Simulation summary

compound & space group & case & method & remark & computed E_gap [eV] & expt. \\
\hline
Ba₅Sb₄O₁₅ & P3̄m1 & - & N12-SX & - & 1.14 & - \\
AlB2-type ZrB2 & P6/mmm & -0.8% uniaxial strain along [1-100] & SCAN+rVV10 & - & 0.00 & - \\
germanium diphosphide (GeP₂) & Pa3̄ & pressure: 4 GPa & HSE06 hybrid DFT & - & 0.00 & - \\
GaBNP & P3m1 & pressure: 8 GPa & MN12-SX & - & 1.43 & - \\
In₂Al₅As₆Sb & R3m & (0001) biaxial strain, ε_∥ = -2.25%, ε_⊥ = 0 & sX-LDA & - & 0.00 & - \\
TiPtAuZn & I-4m2 & - & HISS+SOC & - & 0.00 & - \\
SbGaO3 & Pcca & - & HSE06 hybrid DFT & - & 2.71 & - \\
AlGaO₂Cl₂ & Pmm2 & - & r²SCAN+D3(BJ) & - & 5.03 & - \\
Cd₃In₂GaP₃Se₃ & Cm & pressure: 3 GPa & HISS+SOC & - & 2.02 & - \\
Ti-Ni-Pd compound TiNiPd₂ & P4/mmm & - & HSE06 hybrid DFT & - & 0.00 & - \\
Bi-Pd compound Bi₂Pd & I4/mmm & - & HSE06 hybrid DFT & - & 0.00 & band gap = 0 eV (a metal, no gap) \\
titanium ruthenium arsenide (TiRuAs) & P6̄2m & - & WC & - & 0.00 & - \\
In3Ga3N2P2As2 & P1 & - & HSE06 hybrid DFT & - & 0.00 & - \\
Ga₃Al₂P₂Sb₃ & R3m & - & HISS & - & 1.27 & - \\
cesium actinium fluoride (CsAcF₄) & P4/mmm & - & TASK & - & 9.22 & - \\
Ba₄SiGeS₄Se₄ & Pm & - & r2SCAN meta-GGA & - & 2.59 & - \\
B₅P₂AsBi₂ & C2 & - & evGW0@r²SCAN & - & 1.55 & - \\
strontium calcium palladium silicide (Sr₂CaPd₃Si₆) & C2/m & - & r2SCAN meta-GGA & - & 0.00 & - \\
NiO₂F₂ & P1̄ & - & DD-r²SCANH & - & 2.33 & - \\
Rb-Sr-Mg-In compound RbSrMgIn & F4̄3m & in the unit cell of BaSrMgIn & HSE06 hybrid DFT & - & 0.00 & - \\
Tl2CdZnF6 & P4/mmm & +2.4% biaxial strain in the (001) plane & HSE06 hybrid DFT & - & 5.03 & - \\
Zr-Ni compound ZrNi₅ & Cmmm & uniaxial [010] strain of +1.6% & HISS & - & 0.00 & unstrained ZrNi5 (AuBe5 type, F-43m): band gap = 0 eV (a metal, no gap) \\
strontium manganese antimonide (SrMn₂Sb₂) & P3̄m1 & (0001) biaxial strain, ε_∥ = +2%, ε_⊥ = 0 & HISS & not the ground state; doubtful: it relaxed to a cell whose proportions differ from the given one's by over 8% & 0.54 & - \\
Ti-Cu compound Ti₃Cu & Pm3̄n & - & HSE06 hybrid DFT & - & 0.00 & - \\